First-principles data

A random alloy of Nb0.722V0.278Si2 (P6222) was studied in r2SCAN meta-GGA, where its volume per atom equals 14 Å³ per atom.
Within r2SCAN+rVV10, Ba<sub>2</sub>TeI<sub>2</sub> (P-3m1, no. 164) is found to have a volume per atom of 47 Å³ per atom.
Within r2SCAN+rVV10, a randomly substituted solid solution of CuIn<sub>x</sub>Al<sub>1−x</sub>Te<sub>2</sub> (x = 0.25) (I-42d, no. 122) is found to have a volume per atom of 28 Å³ per atom.
Experiment gives AgPO3 (P21/c) a volume of 13.24 Å³/atom (293 K, diffraction). Within r2SCAN meta-GGA, AgPO<sub>3</sub> (P2<sub>1</sub>/c, no. 14) is found to have a volume per atom of 13 Å³ per atom.
A randomly substituted solid solution of MoCoB (I4/mcm, no. 140) was studied in r2SCAN meta-GGA, where its volume per atom equals 10 Å³ per atom.
Within r2SCAN+rVV10, Cr<sub>2</sub>Te<sub>2</sub>IBr (Pmm2, no. 25) is found to have a volume per atom of 28 Å³ per atom.
In the lab, BaYMn2O5 (P4/nmm) shows a volume of 13.08 Å³/atom (diffraction). Within r2SCAN+U, BaYMn$_{2}$O$_{5}$ (P4/nmm) is found to have a volume per atom of 13 Å³ per atom.
Within r2SCAN+U, a randomly substituted solid solution of Bi<sub>2</sub>Fe<sub>0.5</sub>Al<sub>3.5</sub>O<sub>9</sub> (Pbam, no. 55) is found to have a volume per atom of 12 Å³ per atom.
Within r2SCAN+rVV10, InBiS<sub>2</sub> (C2/c, no. 15) is found to have a volume per atom of 25 Å³ per atom.
In experiments on TaGaSr2O6 (I4/m), the volume is 12.27 Å³/atom (298 K, diffraction). Within r2SCAN meta-GGA, TaGaSr<sub>2</sub>O<sub>6</sub> (I4/m, no. 87) is found to have a volume per atom of 12 Å³ per atom.
A randomly substituted solid solution of Cr<sub>1.25</sub>V<sub>3.75</sub>Si<sub>3</sub> (I4/mcm, no. 140) was studied in r2SCAN meta-GGA, where its volume per atom equals 13 Å³ per atom.
Within r2SCAN meta-GGA, a randomly substituted solid solution of Zn<sub>x</sub>Cd<sub>1−x</sub>S (x = 0.491) (F-43m, no. 216) is found to have a volume per atom of 22 Å³ per atom.
Within r2SCAN meta-GGA, a random alloy of Al3.5Ni0.5C3 (R-3m) is found to have a volume per atom of 11 Å³ per atom.
Within r2SCAN+rVV10, CdZnSe2 (I-42d) is found to have a volume per atom of 25 Å³ per atom.
A randomly substituted solid solution of LaIn<sub>x</sub>Sc<sub>1−x</sub>O<sub>3</sub> (x = 0.375) (Pnma, no. 62) was studied in r2SCAN meta-GGA, where its volume per atom equals 14 Å³ per atom.
Within r2SCAN meta-GGA, a random alloy of Al0.631Ga0.369P (F-43m) is found to have a volume per atom of 20 Å³ per atom.